Calculated properties

UGe2 [Cmmm] was studied in DFT (r2SCAN), where its energy released on reaction with ice equals 2.74 eV per molecule.
rhombohedral francium rubidium hafnium fluoride (FrRbHfF$_6$) [R3] was studied in DFT-PBEsol, where its computed band gap equals 6.66 eV.
rhombohedral SbI$_3$ [R$\bar{3}$] was studied in DFT-PBE, where its volumetric mass density equals 4.23 g/cm³, its E$_{compound}$ − E$_{competing}$ phases equals -137 meV/atom and its E$_{coh}$ per atom equals 2.02 eV per atom. In experiments on it, the density is 4.92 g/cm³ (rhombohedral, 298 K) and the cohesive energy is 1.73 eV per atom (heats of formation).
Within r2SCAN+U, cubic barium palladium uranium oxide (Ba$_2$PdUO$_6$) [Fm$\bar{3}$m] is found to have a computed lowest direct bandgap of 1.21 eV.
rhombohedral Lu$_2$Fe$_3$Co intermetallic [R$\bar{3}$m] (transition: Curie) was studied in r2SCAN linear response, where its paramagnetic Curie temperature θ$_p$ from linear-response theory equals 1758 K, its spin-wave bandwidth (linear response) equals 1058 meV and its D$_{sw}$ (linear response) equals 775 meV Å².
rhombohedral lanthanum cobalt oxide (LaCoO$_2$) [R$\bar{3}$m] was studied in r2SCAN+U, where its volume equals 18.3 A^3/atom.
hexagonal Mg$_3$BN$_3$ was studied in DFT-PBE, where its net spin moment equals 0.00 μB/atom.
Within hybrid DFT (HSE06), tetragonal YOCl is found to have a computed band gap of 6.49 eV.
Within DFT (r2SCAN), hexagonal lutetium ruthenium boride (LuRu$_3$B$_2$) [P6/mmm] is found to have a volume of 12.8 A^3/atom. When it is measured, the volume is 12.88 Å³/atom (diffraction).
orthorhombic manganese oxide (MnO) [Pmn2$_1$] was studied in DFT (r2SCAN), where its volumetric mass density equals 4.45 g/cm³, its E$_{compound}$ − E$_{competing}$ phases equals 40 meV/atom and its E$_{coh}$ per atom equals 4.90 eV per atom. In the lab, MnO (Fm-3m) shows a cohesive energy of 918.8 kJ/mol (atomization enthalpy from thermochemical formation enthalpies). In the lab, MnO (cubic, Fm-3m) shows a density of 5.37 g/cm³ (298 K).
cubic Co$_2$VGa intermetallic [Fm$\bar{3}$m] was studied in DFT (r2SCAN), where its G-modulus equals 108 GPa and its elastic modulus (E) equals 276 GPa.
orthorhombic La$_2$GeI$_2$ [Pmmn] was studied in hybrid DFT (HSE06), where its computed lowest direct bandgap equals 0.52 eV.
Within RPBE, TaReGe [Ima2] (compare: mixture) is found to have a volume V from the Hammer–Hansen–Nørskov functional (RPBE) of 16.13 A^3/atom and a RPBE formation energy of -0.150 eV per atom.
tetragonal silver tungsten selenide (Ag$_2$WSe$_4$) [I$\bar{4}$2m] was studied in a Pourbaix diagram (r2SCAN+rVV10, with tabulated energies of ions and oxides), where its worst-case fractional loss of atoms except O and H by dissolution or volatilisation at pH 1 for potentials from −0.7 to 0.7 V equals 86 %, its volume ratio of oxygen-containing solid products to the parent phase at its least stable potential between −0.7 and 0.7 V at pH 1 equals 0.0 and its largest thermodynamic driving force for aqueous decomposition at pH 1 over the −0.7 to 0.7 V potential window equals 0.68 eV per atom.
monoclinic lanthanum erbium sulfide (LaEr$_3$S$_6$) [P2$_1$/m] was studied in GW (G0W0 from r2SCAN) (remark: 4f levels left out), where its computed band gap equals 2.33 eV.
monoclinic SrSiH$_2$ [P2$_1$/m] was studied in hybrid DFT (HSE06), where its computed band gap equals 0.00 eV.
Within PBE linear response, mean field, trigonal hafnium manganese antimonide (HfMnSb$_2$) [P$\bar{3}$m1] (transition: Curie) is found to have a Curie temperature T$_C$ in the mean-field approximation (linear-response method) of 385 K.
hexagonal ytterbium cadmium silicide (YbCdSi) [P6$_3$/mmc] was studied in DFT (r2SCAN), where its volume equals 21.8 A^3/atom.
Within r2SCAN+D4, triclinic As$_5$N$_2$S$_8$Cl$_5$ [P1] is found to have a formation energy per atom of -0.17 eV per atom.
trigonal sodium scandium bromide (Na$_3$ScBr$_6$) [P$\bar{3}$1c] was studied in DFT (r2SCAN), where its volume equals 30.0 A^3/atom. In the lab, it shows a volume of 29.78 Å³/atom (diffraction).
cubic Li$_3$La$_3$Bi$_4$ intermetallic [I$\bar{4}$3d] was studied in hybrid DFT (HSE06), where its computed lowest direct bandgap equals 0.61 eV.
Sc2Ti4Cu3 [I4/mmm] was studied in DFT-PBE, where its volume equals 16.8 A^3/atom.
hexagonal Sm$_2$O$_3$ [P$\bar{3}$m1] was studied in DFT-PBE (remark: 4f moments left out), where its net spin moment equals 0.00 μB/atom.
ScHfOs2Ir6 [Amm2] (no spin) was studied in DFT (r2SCAN), where its formation energy per atom equals -0.38 eV per atom.